MoZrTiN<sub>3</sub> (#107); DFT-PBEsol; density of states within about 0.2 eV of the Fermi level 0.498 states/eV per atom
rock salt CdTe; WC; density of states within about 0.2 eV of the Fermi level 0.439 states/eV per atom; mean Fermi velocity 5.797 10⁵ m/s
ScAu4 (I4/m); DFT-PBEsol; density of states within about 0.2 eV of the Fermi level 0.275 states/eV per atom; shear modulus (Hill average) 50.50 GPa; Young's modulus (Hill average) 136.8 GPa; elastic constant C11 202.8 GPa; elastic constant C12 130.8 GPa; elastic constant C13 136.1 GPa
L10 TiAl, under an applied pressure of 6 GPa; DFT (LDA); density of states within about 0.2 eV of the Fermi level 0.879 states/eV per atom; mean Fermi velocity 3.773 10⁵ m/s
fluorite-type PtSn<sub>2</sub>; DFT-PBE; density of states within about 0.2 eV of the Fermi level 0.333 states/eV per atom; mean Fermi velocity 9.106 10⁵ m/s
Mo, shear strain of +3% between the [110] and [001] directions; PW91; density of states within about 0.2 eV of the Fermi level 0.620 states/eV per atom; mean Fermi velocity 8.111 10⁵ m/s; Drude plasma energy (mean over directions) 8.936 eV; resistivity times mean free path, ρλ (mean over directions) 5.734 10⁻¹⁶ Ω m²; vs lab value: Mo (Im-3m): product of resistivity and mean free path 6.2 10⁻¹⁶ Ω m² (film, 295 K, by Fuchs' model, Fuchs-Sondheimer fit of resistivity against thickness); unstrained Mo (Im-3m): plasma energy 7.2 eV (295 K, Drude fit)
Heusler ZrNi<sub>2</sub>Ga (#225); SCAN; density of states within about 0.2 eV of the Fermi level 0.745 states/eV per atom; mean Fermi velocity 3.384 10⁵ m/s
rock salt TaC (#225); revPBE; density of states within about 0.2 eV of the Fermi level 0.312 states/eV per atom; mean Fermi velocity 9.640 10⁵ m/s